Calculated properties

| crystal | space group | case | experimental value | functional | remark | result |
|---|---|---|---|---|---|---|
| Mo1 Te4 W1 | P-3m1 | - | - | rev-vdW-DF2 | - | lattice parameter a 3.549 Å; lattice constant c 28.21 Å; calculated density 8.527 g/cm^3; average nearest-neighbor distance 2.741 Å |
| TaMoS2Se2 | P3m1 | - | - | PBE+D3(BJ) | - | lattice parameter a 3.290 Å; lattice constant c 12.32 Å; calculated density 7.178 g/cm^3; average nearest-neighbor distance 2.477 Å |
| Br3 Cs1 V1 | P63/mmc | - | a = 7.57, c = 6.32 Å (diffraction) | PBEsol | not the ground state | lattice parameter a 7.454 Å; lattice constant c 6.385 Å; calculated density 4.578 g/cm^3; average nearest-neighbor distance 2.826 Å; minimum first-shell distance around Cs 3.728 Å; maximum distance from Cs to its first-shell neighbors 3.907 Å |
| Al1 Ga2 P3 | P3m1 | - | - | PBE | - | lattice parameter a 3.893 Å; lattice constant c 9.533 Å; calculated density 3.442 g/cm^3; average nearest-neighbor distance 2.382 Å; minimum first-shell distance around Al 2.381 Å; maximum distance from Al to its first-shell neighbors 2.382 Å |
| γ-SnF2 | P41212 | -1% biaxial strain in the (001) plane | unstrained SnF2 (monoclinic, C2/c): density 4.87 g/cm³ (single crystal) | PBEsol | - | lattice parameter a 5.000 Å; lattice constant c 8.229 Å; calculated density 5.059 g/cm^3; average nearest-neighbor distance 2.128 Å; minimum first-shell distance around Sn 2.128 Å; maximum distance from Sn to its first-shell neighbors 2.316 Å |
| Al2 Bi1 La1 O6 | R32 | +1% equibiaxial strain in (0001) | - | r²SCAN | - | lattice parameter a 5.419 Å; lattice constant c 12.98 Å; calculated density 7.510 g/cm^3; average nearest-neighbor distance 2.024 Å; minimum first-shell distance around Bi 2.415 Å; maximum distance from Bi to its first-shell neighbors 2.415 Å |
| Ge1 Si1 Tm1 V4 | Pnnm | - | - | PBE | - | lattice parameter a 6.979 Å; b lattice parameter 15.37 Å; lattice constant c 4.261 Å |
| Ag1 F6 K2 Pd1 | Fm-3m | - | - | PBEsol | - | lattice parameter a 8.575 Å; calculated density 4.282 g/cm^3; average nearest-neighbor distance 2.266 Å |
| 3R-MoS2 | R3m | +1.5% biaxial strain in the (0001) plane | unstrained MoS2 (3R, R3m): density 5.0098 g/cm³ (single crystal); unstrained MoS2 (α (rhombohedral, hR3), R3m): a = 3.163, c = 18.37 Å | PBE+D3(BJ) | - | lattice parameter a 3.199 Å; lattice constant c 17.82 Å; calculated density 5.049 g/cm^3; average nearest-neighbor distance 2.409 Å; minimum first-shell distance around S 2.409 Å; maximum distance from S to its first-shell neighbors 2.410 Å |
| Cd1 Fe1 O7 Ta2 | Ima2 | - | - | PBE+U | - | lattice parameter a 7.375 Å; b lattice parameter 10.44 Å; lattice constant c 7.439 Å |
| Pt2Si | P63/mmc | at 10 GPa | Pt2Si (α, ZrH2 type, I4/mmm) at ambient pressure: density 15.196 g/cm³ (at 34 at.% Si, X-ray density) | PBE | - | lattice parameter a 4.074 Å; calculated density 16.06 g/cm^3; average nearest-neighbor distance 2.499 Å; d_avg (Pt site to first-shell neighbours) 2.774 Å |
| Cr3 F6 Li1 O2 | P21/c | - | - | PBE+U | - | lattice parameter a 5.553 Å; b lattice parameter 4.644 Å; lattice constant c 10.29 Å; ∠(a, c) of the conventional cell 96.40 deg |
| alpha-CsPbI3 | Pm-3m | - | a = 6.289 Å (cubic perovskite) | r²SCAN | - | lattice parameter a 6.349 Å; calculated density 4.676 g/cm^3; average nearest-neighbor distance 3.438 Å |
| CoCl2 | - | sheet | - | PBE | - | lattice parameter a 3.551 Å; average nearest-neighbor distance 2.441 Å; geometric thickness (center to center of the outermost atoms) 2.649 Å; minimum first-shell distance around Cl 2.441 Å; maximum distance from Cl to its first-shell neighbors 2.441 Å |
| ZrSiC2 | R3m | - | - | PBEsol | - | lattice parameter a 3.284 Å; lattice constant c 16.88 Å; calculated density 4.529 g/cm^3; average nearest-neighbor distance 1.969 Å |
| 8H-ZnS | - | -3% equibiaxial strain in (0001) | unstrained ZnS (8H, P63mc): a = 3.82, c = 24.96 Å; unstrained ZnS (wurtzite, P63mc): density 4.09 g/cm³ (natural mineral) | PBE | - | lattice parameter a 3.730 Å; lattice constant c 25.62 Å; calculated density 4.193 g/cm^3; average nearest-neighbor distance 2.319 Å; minimum first-shell distance around Zn 2.318 Å; maximum distance from Zn to its first-shell neighbors 2.345 Å |